Task: estimate the SCAN+rVV10 result for ZrTaSi2Te2 in Imma.
Answer: D(E) averaged from about 0.4 eV below to about 0.4 eV above EF 0.303 states/eV per atom and mixing energy relative to TaSiTe and ZrSiTe in the P4/nmm structure 11.09 meV per atom

Q: What does DFT-PBEsol give for Ba6Ge3Pb2Sn in C2?
A: The D(E) averaged from about 0.4 eV below to about 0.4 eV above EF is 0.502 states/eV per atom, the arithmetic mean of the Voigt and Reuss shear moduli is 16.76 GPa, the polycrystalline Young's modulus (Hill) is 42.62 GPa, the Γ-point frequency of the computational cell's topmost phonon branch is 158.6 cm^-1, the mixing energy relative to Ba2SnGe and Ba2PbGe in the Amm2 structure is 0.173 meV per atom and the VRH Poisson's ratio is 0.272.

Q: What does hybrid DFT (HSE06) give for AsCu2Ge4Sb5 in Cm?
A: The D(E) averaged from about 0.4 eV below to about 0.4 eV above EF is 0.075 states/eV per atom and the mixing energy relative to CuGe2As3 and CuGe2Sb3 in the Imm2 structure is -1.693 meV per atom.

Q: What does vdW-DF2 give for Ag2Au2Nb in Cm?
A: The D(E) averaged from about 0.4 eV below to about 0.4 eV above EF is 0.892 states/eV per atom and the mixing energy relative to NbAu4 and NbAg4 in the I4/m structure is -51.45 meV per atom.

Q: What does hybrid DFT (HSE06) give for C6Hf2NbTa3 in P3m1 (same cell size and shape as Ta3NbTi2C6)?
A: The D(E) averaged from about 0.4 eV below to about 0.4 eV above EF is 0.220 states/eV per atom.

Q: What does DFT (LDA) give for C3GeSi4 in Cm?
A: The D(E) averaged from about 0.4 eV below to about 0.4 eV above EF is 0.166 states/eV per atom.

Q: What does DFT (r2SCAN) give for NTi2Zn in C2/m?
A: The D(E) averaged from about 0.4 eV below to about 0.4 eV above EF is 0.547 states/eV per atom.

Q: What does rev-vdW-DF2 give for AlGa4InNSb5 in Cm?
A: The D(E) averaged from about 0.4 eV below to about 0.4 eV above EF is 0.163 states/eV per atom.

Q: What does TM give for CaGeIn4Se8 in R3m (same cell size and shape as CaGeIn4S8) (remark: doubtful: a control may not isolate what it is meant to, or may not be quite as described)?
A: The D(E) averaged from about 0.4 eV below to about 0.4 eV above EF is 0.142 states/eV per atom.

Q: What does hybrid DFT (HSE06) give for LaMgY in I4mm?
A: The D(E) averaged from about 0.4 eV below to about 0.4 eV above EF is 0.989 states/eV per atom and the mixing energy relative to MgLa2 and MgY2 in the P4/mmm structure is 3.574 meV per atom.

Q: What does HISS give for Ag3AuPd4 in R-3m?
A: The D(E) averaged from about 0.4 eV below to about 0.4 eV above EF is 0.310 states/eV per atom and the mixing energy relative to PdAg and PdAu in the R-3m structure is -12.55 meV per atom.

Q: What does DFT (LDA) give for C6V5Zr in P4/mmm (same cell size and shape as ZrTi5C6)?
A: The D(E) averaged from about 0.4 eV below to about 0.4 eV above EF is 0.652 states/eV per atom.

Q: What does DFT (r2SCAN) give for CdO6RuSr2 in C2/m?
A: The D(E) averaged from about 0.4 eV below to about 0.4 eV above EF is 0.351 states/eV per atom, the DOS spin polarization near EF is 97.75 % and the largest local spin magnetic moment μ_spin is 1.227 μB.

Task: estimate the hybrid DFT (HSE06) result for AsCoNi in P4/nmm (remark: doubtful: the average over energy may be far from the value at the Fermi level itself, and can even change the other way).
Answer: D(E) averaged from about 0.4 eV below to about 0.4 eV above EF 0.220 states/eV per atom

Q: What does DFT (LDA) give for AlGa4N3PSb in Cm (remark: doubtful)?
A: The D(E) averaged from about 0.4 eV below to about 0.4 eV above EF is 0.104 states/eV per atom.

Q: What does SCAN give for Ag2Cu2Ni in Cm?
A: The D(E) averaged from about 0.4 eV below to about 0.4 eV above EF is 0.513 states/eV per atom.

Task: estimate the hybrid DFT (HSE06) result for CuTe4Zn3 in P-43m.
Answer: D(E) averaged from about 0.4 eV below to about 0.4 eV above EF 0.399 states/eV per atom

Q: What does r2SCAN+SOC give for GeTiZr in P4/nmm?
A: The D(E) averaged from about 0.4 eV below to about 0.4 eV above EF is 0.772 states/eV per atom.

Task: estimate the DFT-PBEsol result for CoNi3O4Te4 in I4mm.
Answer: D(E) averaged from about 0.4 eV below to about 0.4 eV above EF 0.717 states/eV per atom, DOS spin polarization near EF 0.54 % and largest local spin magnetic moment μ_spin 0.626 μB

Q: What does HISS give for AgAu2Cs4Cu in Pmm2?
A: The D(E) averaged from about 0.4 eV below to about 0.4 eV above EF is 0.215 states/eV per atom and the mixing energy relative to Cs4Au3Ag and Cs4Cu3Ag in the Pmm2 structure is -12.06 meV per atom.

Task: estimate the DFT-PBEsol result for Hf2ZrIr6Pt3 in C2/m (-0.75% biaxial strain in the (001) plane).
Answer: D(E) averaged from about 0.4 eV below to about 0.4 eV above EF 0.500 states/eV per atom, E(ε) − E(0) 3.541 meV per atom and mean in-plane stress (negative in compression) -5.041 GPa

Task: estimate the DFT (r2SCAN) result for HfMoN6Ti4 in P4/mmm.
Answer: D(E) averaged from about 0.4 eV below to about 0.4 eV above EF 0.473 states/eV per atom

Q: What does DFT (LDA) give for C2GeSc6Si in Fm-3m?
A: The D(E) averaged from about 0.4 eV below to about 0.4 eV above EF is 0.450 states/eV per atom, the arithmetic mean of the Voigt and Reuss shear moduli is 94.22 GPa, the polycrystalline Young's modulus (Hill) is 224.1 GPa, the Γ-point frequency of the computational cell's topmost phonon branch is 592.6 cm^-1, the VRH Poisson's ratio is 0.189 and the polycrystalline P-wave velocity is 7.850 km/s.

Q: What does TM give for Cd6S3Se2Te in C2/m?
A: The D(E) averaged from about 0.4 eV below to about 0.4 eV above EF is 0.143 states/eV per atom.

Task: estimate the r2SCAN+rVV10 result for Hf2N6Ti3Zr in C2/m (at p = 3 GPa).
Answer: D(E) averaged from about 0.4 eV below to about 0.4 eV above EF 0.375 states/eV per atom

Task: estimate the hybrid DFT (HSE06) result for Al2BaGaInSr in Imm2.
Answer: D(E) averaged from about 0.4 eV below to about 0.4 eV above EF 0.237 states/eV per atom and mixing energy relative to BaSrGa2Al2 and BaSrIn2Al2 in the P4mm structure 6.032 meV per atom

Task: estimate the DFT-PBEsol result for AgFe4Pd6Zn in I4/mmm.
Answer: D(E) averaged from about 0.4 eV below to about 0.4 eV above EF 0.678 states/eV per atom, DOS spin polarization near EF -49.93 %, arithmetic mean of the Voigt and Reuss shear moduli 72.44 GPa, polycrystalline Young's modulus (Hill) 191.5 GPa, Γ-point frequency of the computational cell's topmost phonon branch 255.9 cm^-1 and largest local spin magnetic moment μ_spin 3.014 μB

Q: What does WC give for Mo9TiV2 in Immm?
A: The D(E) averaged from about 0.4 eV below to about 0.4 eV above EF is 0.606 states/eV per atom.

Task: estimate the hybrid DFT (HSE06) result for Ag2AuCaY2 in I4mm.
Answer: D(E) averaged from about 0.4 eV below to about 0.4 eV above EF 0.548 states/eV per atom

Q: What does HSEsol give for AlMoNb2W2 in C2/m?
A: The D(E) averaged from about 0.4 eV below to about 0.4 eV above EF is 0.556 states/eV per atom and the mixing energy relative to AlNb2Mo3 and AlNb2W3 in the Cmmm structure is 11.66 meV per atom.

Task: estimate the DFT (LDA) result for Ir2O8PdPt in Immm.
Answer: D(E) averaged from about 0.4 eV below to about 0.4 eV above EF 0.620 states/eV per atom

Task: estimate the optB88-vdW result for AlB2-type B2Mn (+1.12% [0001]/[11-20] shear strain).
Answer: D(E) averaged from about 0.4 eV below to about 0.4 eV above EF 0.283 states/eV per atom, largest local spin magnetic moment μ_spin 2.276 μB, E(ε) − E(0) 0.369 meV per atom and shear stress τ 1.384 GPa
When unstrained B2Mn (P6/mmm) is measured, the ordered moment is 2.6 μB (powder, for Mn, neutron diffraction).